Computed values

titanium ditelluride (TiTe2) in No. 186 | r2SCAN+D4 | magnetic moment: 0.00 μB/atom
RbN3 in R-3m | r²SCAN | formation energy: -0.15 eV/atom [experiment: RbN3 (I4/mcm): formation enthalpy = -3.766 kJ/mol, or -0.009757 eV/atom (298.15 K, National Bureau of Standards evaluation of thermochemical measurements)]